First-principles data

According to rev-vdW-DF2, Sn3Ta3C4Ge2 [P3m1] has a mean atomic volume of 18.2 Å3/atom.
According to PBE, tetragonal MgZn<sub>3</sub>O<sub>4</sub> [I-42m] ((100) biaxial strain, ε = -3%) has a mean atomic volume of 12.0 Å3/atom.
At the PW91 level, zinc-blende indium monoantimonide shows a mean atomic volume of 36.1 Å3/atom. As measured, it has a volume of 33.85 Å³/atom (diffraction).
According to MACE-MPA-0 (machine-learned potential), monoclinic Zn<sub>4</sub>Se<sub>3</sub>O [Cm] has a mean atomic volume of 20.3 Å3/atom.
According to PBEsol, monoclinic GaAl<sub>5</sub>N<sub>3</sub>P<sub>3</sub> [Cm] ((001) biaxial strain, ε = +1%) has a mean atomic volume of 15.0 Å3/atom.
At the PBEsol level, cubic WRe [Pm-3m] shows a mean atomic volume of 15.2 Å3/atom.
According to CHGNet 0.3.0 (machine-learned potential), trigonal HfVTiO<sub>6</sub> [P3m1] (pressure: 10 GPa) has a mean atomic volume of 9.5 Å3/atom.
According to PBE, orthorhombic Pd<sub>6</sub>Li<sub>6</sub>Zn<sub>2</sub>SnGe [Fmm2] has a mean atomic volume of 14.9 Å3/atom.
According to MACE-MPA-0 (machine-learned potential), tetragonal SrPbSn<sub>2</sub>O<sub>6</sub> [I-42m] has a mean atomic volume of 13.8 Å3/atom.
According to PBE, orthorhombic TiNbMo<sub>2</sub> [Imm2] (ε_[100] = -1.6%, uniaxial) has a mean atomic volume of 16.3 Å3/atom.
At the PET-OMat-S (machine-learned potential) level, rhombohedral Al<sub>2</sub>TeS [R-3m] shows a mean atomic volume of 21.3 Å3/atom.
According to SevenNet-l3i5+D3(BJ) (machine-learned potential), Li6NBr3 [Fm-3m] has a mean atomic volume of 16.9 Å3/atom. As measured, Li6NBr3 (Fm-3m) has a volume of 17.59 Å³/atom (diffraction).
According to PET-OMat-S (machine-learned potential), rock-salt lanthanum monosulphide [Fm-3m] (pressure: 1.5 GPa) has a mean atomic volume of 24.9 Å3/atom. In the lab, LaS (Fm-3m) at ambient pressure shows a volume of 24.24 Å³/atom (diffraction).
According to r2SCAN, 2H-germanium has a mean atomic volume of 22.9 Å3/atom. As measured, Ge (Fd-3m) has a volume of 22.64 Å³/atom (298 K, diffraction).
At the r2SCAN level, orthorhombic VTiSi<sub>2</sub> [Cmmm] (ε_[001] = +3%, uniaxial) shows a mean atomic volume of 13.7 Å3/atom.
According to GFN1-xTB (tight binding), monoclinic Pb<sub>5</sub>SnSe<sub>6</sub> [P2/m] ((010) biaxial strain, ε = +0.8%) has a mean atomic volume of 25.6 Å3/atom.
According to LDA, monoclinic AlGeSiO<sub>6</sub> [P2] ((001) biaxial strain, ε = +0.8%) has a mean atomic volume of 15.9 Å3/atom.
According to PBEsol, orthorhombic manganese silicon nitride [Pna2<sub>1</sub>] (AFM, alternating (001) planes) has a mean atomic volume of 10.5 Å3/atom. Experiment gives MnSiN2 (Pna21) a volume of 10.89 Å³/atom (diffraction).
According to PBE, rhombohedral Hg<sub>5</sub>SSe<sub>4</sub> [R3m] (ε_[0001] = +1%, uniaxial) has a mean atomic volume of 30.4 Å3/atom.
At the PBE level, tetragonal SnGeSi<sub>6</sub> [P-42m] (pressure: 2 GPa) shows a mean atomic volume of 22.0 Å3/atom.
According to PBEsol, hcp iridium has a mean atomic volume of 14.1 Å3/atom. In experiments on Ir (Fm-3m), the volume is 14.15 Å³/atom (diffraction).
According to PBE, monoclinic Sn<sub>3</sub>Ge<sub>8</sub>Si<sub>3</sub> [Cm] (ε_[001] = +2.25%, uniaxial) has a mean atomic volume of 25.7 Å3/atom.
At the PET-OMat-S (machine-learned potential) level, rhombohedral Sn<sub>5</sub>Se<sub>2</sub>Te<sub>3</sub> [R-3m] shows a mean atomic volume of 30.7 Å3/atom.
At the optB88-vdW level, rock-salt titanium(III) nitride ((001) biaxial strain, ε = +2.25%) shows a mean atomic volume of 9.9 Å3/atom. As measured, unstrained TiN (Fm-3m) has a volume of 9.49 Å³/atom (diffraction).
According to PBEsol, tetragonal MgScLuO<sub>4</sub> [I4mm] has a mean atomic volume of 11.0 Å3/atom.
At the PBE level, monoclinic SnGeSi<sub>2</sub>O<sub>8</sub> [P2/m] ((001) biaxial strain, ε = -1.2%) shows a mean atomic volume of 9.4 Å3/atom.
According to PBEsol+U, cubic zirconium(IV) silicate [F-43m] has a mean atomic volume of 23.3 Å3/atom. In experiments on ZrSiO4 (I41/amd), the volume is 10.94 Å³/atom (diffraction).
At the GFN1-xTB (tight binding) level, monoclinic NbW<sub>3</sub>S<sub>7</sub>Se [Pm] shows a mean atomic volume of 17.0 Å3/atom.
At the r2SCAN level, orthorhombic Ta<sub>2</sub>WMo<sub>3</sub> [Amm2] shows a mean atomic volume of 16.4 Å3/atom.
According to r2SCAN, monoclinic Sn<sub>5</sub>Ge<sub>11</sub> [Pm] ((001) biaxial strain, ε = +1.6%) has a mean atomic volume of 27.3 Å3/atom.
According to MACE-MPA-0 (machine-learned potential), rhombohedral CdZn<sub>5</sub>S<sub>6</sub> [R3m] (ε_[0001] = +1%, uniaxial) has a mean atomic volume of 21.2 Å3/atom.
According to PBEsol, monoclinic Sr<sub>2</sub>Pd<sub>2</sub>In [C2/c] (ε_[001] = +1.6%, uniaxial) has a mean atomic volume of 25.0 Å3/atom. In experiments on unstrained Sr2Pd2In (C2/c), the volume is 25.54 Å³/atom (diffraction).